First-principles data

In3 N1 P2 [#156] by PET-OMAD-S (machine-learned potential) => ΔEf 0.0 eV atom⁻¹
ordered Al0.25Ga0.75N [#221] by MACE-MPA-0 (machine-learned potential) => ΔEf -0.3 eV atom⁻¹
Sn2Si3GeN8 [Pm] by GGA-PBEsol => ΔEf -0.4 eV atom⁻¹
SiC (carborundum) [#8] by MACE-MPA-0 (machine-learned potential) => ΔEf 0.4 eV atom⁻¹ [measured: SiC (3C, F-43m): formation enthalpy = -62.7 kJ/mol (298 K)]
Ge2 Mg1 Sc1 [#38] by GGA-PBE (remark: doubtful: it includes the strain energy of another functional's geometry) => ΔEf -0.4 eV atom⁻¹
Bi1 Ge2 Sb1 Te5 [#8] by PET-OMat-S (machine-learned potential) => ΔEf -0.1 eV atom⁻¹
α-SnO [P4/nmm] by SevenNet-l3i5 (machine-learned potential) (remark: doubtful: it includes the strain energy of another functional's geometry) => ΔEf -1.3 eV atom⁻¹ [measured: formation enthalpy = -285.8 kJ/mol (298 K)]
double perovskite NaBa2ReO6 by GGA-PBEsol => ΔEf -2.3 eV atom⁻¹
ThCr2Si2-type LaPd2As2 by GGA-PBE (remark: doubtful: it includes the strain energy of another functional's geometry) => ΔEf -0.8 eV atom⁻¹
ordered Hg0.5Zn0.5SO4 [#6] by PBE+D3(BJ) (remark: doubtful: it includes the strain energy of another functional's geometry) => ΔEf -1.3 eV atom⁻¹
Au2 Ni1 Pd2 Pt3 [#42] by revPBE (remark: doubtful: it includes the strain energy of another functional's geometry) => ΔEf 0.1 eV atom⁻¹
NiAs-type PtSb by GGA-PBEsol (remark: doubtful: it includes the strain energy of another functional's geometry) => ΔEf -0.4 eV atom⁻¹ [measured: formation enthalpy = -105 kJ/mol (298.15 K, direct synthesis calorimetry)]
HfTiN2 [Pmmn] by GGA-PBE => ΔEf -1.9 eV atom⁻¹
2H ε-gallium monoselenide by PBE+D3(BJ) => ΔEf -0.6 eV atom⁻¹ [measured: formation enthalpy = -159 kJ/mol (298 K)]
sulvanite Cu3VS4 [#215] by PET-OMat-S (machine-learned potential) => ΔEf -0.6 eV atom⁻¹
ordered Mg0.125Cd0.5Zn0.375O [#6] by r2SCAN meta-GGA => ΔEf -1.6 eV atom⁻¹
Ga4 Ni3 [#12] by WC (remark: doubtful: it includes the strain energy of another functional's geometry) => ΔEf -0.3 eV atom⁻¹
brownmillerite barium indium oxide by GGA-PBE => ΔEf -2.0 eV atom⁻¹
ordered BaZr0.5Ti0.5O3 [#225] by r2SCAN meta-GGA => ΔEf -3.5 eV atom⁻¹
B4 Re1 V1 [#187] by GGA-PBEsol => ΔEf -0.4 eV atom⁻¹
Al4 Co1 Rh1 Ru2 [#123] by GGA-PBE => ΔEf -0.8 eV atom⁻¹
Ge1 Si3 Sn2 [#44] by GGA-PBEsol => ΔEf 0.1 eV atom⁻¹
ordered Sn0.2Si0.3Ge0.5 [#5] by r2SCAN meta-GGA => ΔEf 0.0 eV atom⁻¹
N3 Ti2 Zr1 [#139] by GGA-PBEsol => ΔEf -1.9 eV atom⁻¹
Cu1 Ge2 Pd1 Si2 [#160] by optB86b-vdW (remark: doubtful: it includes the strain energy of another functional's geometry) => ΔEf 0.0 eV atom⁻¹
Mg2SnZn3S3Se3 [P31m] by PET-OMat-S (machine-learned potential) => ΔEf -0.8 eV atom⁻¹
w-aluminium nitride by PET-MAD-S 1.6 (machine-learned potential) => ΔEf -1.6 eV atom⁻¹ [measured: formation enthalpy = -318.4 kJ/mol (wurtzite, 300 K)]
Hf3NbC4 [R-3m] by GGA-PBE => ΔEf -0.9 eV atom⁻¹
Co1 Ni1 Si4 [#123] by GGA-PBE (remark: doubtful: it includes the strain energy of another functional's geometry) => ΔEf -0.4 eV atom⁻¹
Hf3ZrC2Si2 [Pm] by GGA-PBE (remark: doubtful: it includes the strain energy of another functional's geometry) => ΔEf -0.4 eV atom⁻¹
Al1 Cd1 In1 O4 [#160] by MACE-MPA-0+D3(BJ) (machine-learned potential) => ΔEf -2.1 eV atom⁻¹
ordered In0.5Al0.5GaO3 [#146] by SevenNet-0 (machine-learned potential) => ΔEf -2.1 eV atom⁻¹